Computed values

Formula	Space group	Method	Calculated electronic band gap [eV]	experimental value
In8Ga6MoSiF32	C2/m, No. 12	hybrid DFT (HSE06)	2.12	-
Sb2O5	C2/c	DFT (r2SCAN)	1.30	Sb2O5 (phase not stated): band gap = 3.0 eV (anodic passive film on the metal)
Pd3Cu2	P4/mmm	DFT (r2SCAN)	0.00	-
Ca3AlN3	P21/c	r²SCAN+rVV10	3.12	-
Li2Mg2Hf3N6	R-3m, No. 166	hybrid DFT (HSE06)	2.41	-
Nb6Si2O11	P-3m1, No. 164	hybrid DFT (HSE06)	0.77	-
Lu14Si14O47	Cm, No. 8	hybrid DFT (HSE06)	3.49	-
B2AsP	Pmc21, No. 26	hybrid DFT (HSE06)	1.49	-
ScAl2SiSe4	P-3m1, No. 164	hybrid DFT (HSE06)	1.53	-
Mo7Al6B28	P6/m, No. 175	DFT (r2SCAN)	0.00	-
Ga2SiTe	P-4m2, No. 115	hybrid DFT (HSE06)	0.80	-
tetragonal LaVO4	I41/amd	hybrid DFT (HSE06)	4.58	LaVO4 (monoclinic monazite, P21/c): band gap = 3.4 eV (powder, 300 K, diffuse reflectance)